DFT results

BaLa3Ru in #38 / r2SCAN meta-GGA / net magnetic moment μ: 0.1 μB per atom
Mn5Co6As in #71 / r2SCAN meta-GGA / net magnetic moment μ: 1.8 μB per atom
Co2ZrIn in #225 / r2SCAN meta-GGA / net magnetic moment μ: 0.0 μB per atom
LiVF4 in #14 / r2SCAN+U / net magnetic moment μ: 0.3 μB per atom
FeCo2Al4 in I4/mmm / r2SCAN meta-GGA / net magnetic moment μ: 0.0 μB per atom
BaCr2(SeO3)4 in #2 / r2SCAN+U / net magnetic moment μ: 0.0 μB per atom
MnFeV4O12 in C2 / r2SCAN+U / net magnetic moment μ: 0.5 μB per atom
EuYbHg2Bi4 in I4mm / r2SCAN+rVV10 / net magnetic moment μ: 0.0 μB per atom
FePd5Ga2 in #55 / r2SCAN meta-GGA / net magnetic moment μ: 0.5 μB per atom
CoMnAlO4 in #91 / r2SCAN+U / net magnetic moment μ: 0.1 μB per atom
AgRu(PO4)2 in #12 / r2SCAN meta-GGA / net magnetic moment μ: 0.0 μB per atom
K4Cu3F10 in #139 / r2SCAN+U / net magnetic moment μ: 0.0 μB per atom
RbOsF8 in P4/nmm / r2SCAN meta-GGA / net magnetic moment μ: 0.0 μB per atom
K3Gd(PO4)2 in #11 / r2SCAN meta-GGA / net magnetic moment μ: 0.5 μB per atom [experiment: saturation moment per atom 0.4807 μB (powder, in a saturating field, 1.8 K, saturation of M(H) up to 7 T)]
V6O11F in #1 / r2SCAN+U / net magnetic moment μ: 0.0 μB per atom
Sr2Fe2Si2C in #12 / r2SCAN meta-GGA / net magnetic moment μ: 0.0 μB per atom